First-principles data

Task: estimate the GW (G0W0 from r²SCAN) result for CuGaTe2 (P-4m2) (remark: doubtful).
Answer: computed direct gap E_g,dir 0.519 eV
Experimentally, CuGaTe2 (chalcopyrite, I-42d) has a band gap of 1.23 eV.

Task: estimate the evGW@r²SCAN result for ZrSe2 (zirconium selenide) (Pbca, orthorhombic).
Answer: computed direct gap E_g,dir 1.368 eV
In experiments on ZrSe2 (P-3m1), the smallest direct gap is 1.61 eV.

Task: estimate the HSE06 result for Cd2SnS2Te (P3m1, trigonal).
Answer: computed direct gap E_g,dir 1.049 eV, m_h* (harmonic average over directions) 0.344 m0, second-order elastic constant C11 20.69 GPa, second-order elastic constant C12 69.83 GPa, second-order elastic constant C13 34.13 GPa and second-order elastic constant C33 61.18 GPa

Task: estimate the r2SCAN result for Pb5Se4Te (R-3m, rhombohedral) (+2% biaxial strain parallel to (0001)).
Answer: computed direct gap E_g,dir 0.776 eV

Task: estimate the r²SCAN0 result for ZrGeO4 (Cmmm, orthorhombic).
Answer: computed direct gap E_g,dir 4.275 eV

Task: estimate the HSE06 result for Cd3Hg2SSe4 (R3m, rhombohedral).
Answer: computed direct gap E_g,dir 0.564 eV

Q: What does AM05 give for NaLi2BiBr6 (sodium lithium bismuth bromide) (R-3, rhombohedral)?
A: The computed direct gap E_g,dir is 3.495 eV.

Task: estimate the HSE06 result for SrInClBr2 (P21/m, monoclinic).
Answer: computed direct gap E_g,dir 3.730 eV

Task: estimate the HSE06 result for Bi2O2Se (I4/mmm, tetragonal).
Answer: computed direct gap E_g,dir 2.206 eV

Q: What does evGW0@r²SCAN give for MgHgBe2Te4 (magnesium mercury beryllium telluride) (P3m1, trigonal) (cell parameters taken from CdHgBe2Te4)?
A: The computed direct gap E_g,dir is 1.846 eV.

Q: What does rMGGAC give for InAl2As3 (indium aluminum arsenide) (Imm2, orthorhombic) (at 4 GPa) (remark: doubtful: the run may have ended in a false, metastable or unconverged electronic or spin state)?
A: The computed direct gap E_g,dir is 2.033 eV.

Q: What does DD-PBE0 give for RbKAuAs (rubidium potassium gold arsenide) (P21/m, monoclinic)?
A: The computed direct gap E_g,dir is 1.774 eV.

Q: What does PBEsol give for ScInTe3 (scandium indium telluride) (P21/m, monoclinic)?
A: The computed direct gap E_g,dir is 0.478 eV.

Task: estimate the evGW0@PBEsol result for Sr4SnTe5 (strontium tin telluride) (I4/mmm, tetragonal) (+1.5% uniaxial strain parallel to [001]).
Answer: computed direct gap E_g,dir 1.268 eV

Task: estimate the HSE06 result for Ba2PtH4 (barium platinum hydride) (I4/mmm, tetragonal).
Answer: computed direct gap E_g,dir 2.547 eV

Q: What does GW (G0W0 from HSE06) give for ScPO4 (P21/c, monoclinic)?
A: The computed direct gap E_g,dir is 6.066 eV.